DFT-PBEsol run on Y3Pt2Ni (space group P21/m), neutral Pt vacancy (next to 2 Ni and 7 Y), 24-atom cell finished: density of states within about 0.4 eV of the Fermi energy = 0.684 states/eV per atom
HSE12 run on (100)-oriented ordered Hg₀.₆Zn₀.₄Te surface (space group Imm2, orthorhombic), 4.5 Å thick film finished: calculated smallest valence-to-conduction band gap at the same k-point = 2.608 eV
DFT-PBEsol run on intermetallic Pt₅PdCu₆ (space group P2/m, monoclinic) finished: E_f = -0.11 eV per atom
HSEsol run on lanthanum copper oxide (La₃CuO₆), (110)-oriented film, ~10 Å thick, indexed on the ordered crystal's axes finished: calculated smallest valence-to-conduction band gap at the same k-point = 2.114 eV
DFT (r2SCAN) run on Cd₂HgSe₂Te (space group Imm2, orthorhombic), sulfur substitutional on tellurium (S_Te), 1/5 substitution finished: lattice parameter a = 4.419 angstrom, b lattice parameter = 4.420 angstrom, unit cell dimension c = 18.66 angstrom, average distance from the dopant site to its 4 nearest neighbors = 2.577 angstrom, volume change per atom = -2.162 %
MS-PBEl run on TaVSi₂As₂ (space group P4mm, tetragonal), neutral silicon-site vacancy (v_Si), 24-atom supercell, referenced to the pure elements (remark: doubtful: it includes the strain energy of another functional's geometry) finished: ΔEf = 1.96 eV
rev-vdW-DF2 run on ZrSnS₃Se (space group P3m1, trigonal), lead substitutional on tin (Pb_Sn) (site 1 of 2), 1/6 substitution finished: calculated HOMO-LUMO energy gap ΔEHL = 0.163 eV
DFT-PBEsol run on Y3PBi2 (space group P-3m1), (10-10) surface, 7.3 Å film finished: specific surface energy = 1.28 J/m²
optB88-vdW run on MgZrPdCu (space group F-43m), (110) surface, 6.8 Å film (remark: doubtful) finished: density of states within about 0.2 eV of the Fermi energy = 0.636 states/eV per atom
MGGAC run on Hf₄AlC₂Te (space group P-6m2, hexagonal), neutral hafnium-on-aluminum antisite (Hf_Al), 32-atom host supercell finished: density of states within about 0.4 eV of the Fermi energy = 0.357 states/eV per atom
SOGGA run on intermetallic Co₈NiPt₂ (space group Cm, monoclinic) (remark: doubtful: it includes the strain energy of another functional's geometry) finished: E_f = -0.01 eV per atom
AM05 run on LaIrSiN (space group P4/nmm, tetragonal) finished: density of states within about 0.4 eV of the Fermi energy = 0.333 states/eV per atom
DFT (r2SCAN) run on KHgC2N2I (space group Cmcm), neutral I vacancy, 28-atom cell, from the pure elements finished: ΔEf = 3.10 eV
v2-sregTM run on ordered ZnS₀.₅Se₀.₅ (space group Pm, monoclinic), fluorine substitutional on sulfur (F_S) (site 3 of 3), 1/6 substitution finished: calculated largest spacing between adjacent energy levels near the Fermi level = 0.899 eV, calculated HOMO-LUMO energy gap ΔEHL = 0.000 eV
OFR2 run on ordered GaP₀.₂As₀.₆Sb₀.₂ (space group R3m, rhombohedral), tellurium substitutional on arsenic (Te_As) (site 1 of 3), 1/12 substitution (remark: doubtful: it includes the strain energy of another functional's geometry) finished: substitution energy = 0.83 eV
DFT (r2SCAN) run on (010)-oriented intermetallic NiCu₂Al₂ surface (space group Cm, monoclinic), 7.1 Å thick film finished: nearest-neighbor distance averaged over all atoms = 2.465 angstrom, slab thickness between the outermost nuclei = 5.258 angstrom, minimum interatomic distance = 2.406 angstrom
DFT (r2SCAN) run on ordered Mg₀.₂₅Zn₀.₇₅S₀.₇₅Te₀.₂₅ (space group P3m1, trigonal), neutral tellurium-site vacancy (V_Te) (next to 4 Zn), 48-atom host supercell finished: mean radial displacement of the defect's first coordination shell (positive outward) = -0.399 angstrom, maximum displacement of a host atom from its unrelaxed position = 0.665 angstrom
r2SCAN+rVV10 run on Ba6Pt2PdAu (space group R3) finished: density of states within about 0.4 eV of the Fermi energy = 0.587 states/eV per atom
hybrid DFT (HSE06) run on lead zirconium tin oxide (Pb₂ZrSnO₆) (space group R3, rhombohedral) finished: K0 = 107 GPa
N12-SX run on NaNiAsO₄ (space group P-1, triclinic), neutral oxygen-site vacancy (V_O) (3-fold site), 42-atom host supercell finished: calculated largest spacing between adjacent energy levels near the Fermi level = 3.272 eV, calculated HOMO-LUMO energy gap ΔEHL = 3.272 eV, net spin magnetization integrated over the cell = 12 Bohr magnetons, maximum local spin moment = 1.720 Bohr magnetons
r2SCAN+rVV10 run on (110)-oriented intermetallic Y₄IrAg₃ surface (space group P4/mmm, tetragonal), 4.9 Å thick film finished: density of states within about 0.2 eV of the Fermi energy = 0.773 states/eV per atom
rev-vdW-DF2 run on hafnium vanadium selenide (Hf₂VSe₆) (space group R-3, rhombohedral) finished: density of states within about 0.4 eV of the Fermi energy = 0.458 states/eV per atom, spin polarisation near the Fermi level = 68.24 %, maximum local spin moment = 1.258 Bohr magnetons
DFT-PBEsol run on intermetallic Zr₃Pt₃Zn₂Ga (space group Amm2, orthorhombic) finished: E_f = -0.89 eV per atom
TPSS run on Cs₂H₄AsPO₈ (space group C2, monoclinic) (remark: doubtful: it includes the strain energy of another functional's geometry) finished: CsH₂PO₄–CsH₂AsO₄ mixing energy (Fdd2 endmembers as reference) = 0.740 meV per atom
r2SCAN+D3(BJ) run on ordered In₀.₅Ga₀.₅Se (space group C2/m, monoclinic), 2D sheet, thickness 1 layer finished: harmonic average of the effective mass of holes over crystal directions = 2.891 m_e
DFT (r2SCAN) run on barium aluminum germanide (Ba₂Al₇Ge) (space group P-4m2, tetragonal), lead substitutional on aluminum (Pb_Al) (site 3 of 5), 1/28 substitution finished: lattice parameter a = 4.665 angstrom, unit cell dimension c = 11.01 angstrom, average distance from the dopant site to its 4 nearest neighbors = 2.806 angstrom, volume change per atom = 1.404 %
DFT-PBEsol run on gallium aluminum nitride (GaAl₅N₆) (space group P3m1, trigonal), neutral nitrogen-site vacancy (V_N) (site 4 of 6), 48-atom host supercell (remark: doubtful) finished: calculated largest spacing between adjacent energy levels near the Fermi level = 2.485 eV
DFT (r2SCAN) run on intermetallic Cr₄Ru (space group I4/m, tetragonal) finished: density of states within about 0.2 eV of the Fermi energy = 1.081 states/eV per atom
DFT-PBEsol run on strontium titanium oxide (SrTiO₃) (space group R-3, rhombohedral), (11-20) face, 8.0 Å thick film finished: E_vac − E_VBM = 5.91 eV; vs experiment: SrTiO3 (cubic perovskite, Pm-3m): ionisation energy 7.5 eV ((001) face, photoelectron spectroscopy)
DFT (r2SCAN) run on intermetallic Ti₂FeIr (space group Fm-3m, cubic), neutral titanium-on-iron antisite (Ti_Fe), 32-atom host supercell finished: mean radial displacement of the defect's first coordination shell (positive outward) = 0.051 angstrom, maximum displacement of a host atom from its unrelaxed position = 0.051 angstrom
MS0 run on cesium magnesium indium arsenide (CsMgInAs₂) (space group C2/m, monoclinic), (010) face, 4.4 Å thick film finished: calculated band gap = 1.57 eV
MACE-MPA-0 (machine-learned potential) run on magnesium silver bismuth antimonide (Mg₄Ag₄Bi₃Sb) (space group I4mm, tetragonal) finished: E_f = -0.17 eV per atom